Simulation summary

r2SCAN+rVV10 run on VPbO3Cl(001) slab (Pnma), 10.7-Å-thick slab finished: computed bandgap = 2.1 eV; vs measured: bulk VPbO3Cl (Pnma): band gap = 2.25 eV (powder, diffuse reflectance)
PBEsol run on Ru2Si (C2/m), (100) surface, 4.9 Å film finished: computed bandgap = 0.0 eV
PBE0 run on Ag2CdSiSeTe3 (P1) finished: computed bandgap = 1.6 eV
HSE06 run on AlB3N4(11-20) slab (R3m), 6.7-Å-thick slab finished: computed bandgap = 3.3 eV
HSEsol run on Zr2Ni2Sb (P4/mbm) finished: computed bandgap = 0.0 eV
HSE06 run on BiCuSr (R3m) finished: computed bandgap = 0.0 eV
HSE06 run on Co2Ag (P-3m1) finished: computed bandgap = 0.0 eV
HSE06 run on InRh2Ta2, (001)-oriented film, thickness ≈ 8 Å, indices referred to the ordered cell, Mo substituted for the outermost Ta finished: computed bandgap = 0.0 eV
HSE06 run on Cu4Ag2Pt (R3m) finished: computed bandgap = 0.0 eV
HSE06 run on TiLu2MgO6(010) slab (P2_1/c), 5.5-Å-thick slab finished: computed bandgap = 4.7 eV
HISS run on FePd2Cu (I4/mmm) finished: computed bandgap = 0.0 eV
HISS+SOC run on Zn3MgSe3Te (R3m) finished: computed bandgap = 1.7 eV